Formula & Symmetry & Functional & Remark & Result & experiment \\
\hline
AlCsSiO$_{4}$ & C2, #5 & DFT (LDA) & - & volume 15.3 Å³/atom & AlCsSiO4 (Pna21): volume 16.22 Å³/atom (diffraction) \\
HfZrVN3 & P-3m1 & DFT (PBEsol) & doubtful: it includes the strain energy of another functional's geometry & formation energy -1.72 eV/atom & - \\
WSSe & P$\bar{3}$m1, #164 & GFN1-xTB (tight binding) & - & volume 17.9 Å³/atom & - \\
Li$_{2}$HCl & P4/mbm, #127 & DFT (PBEsol) & - & mean electron effective mass 0.46 m_e & - \\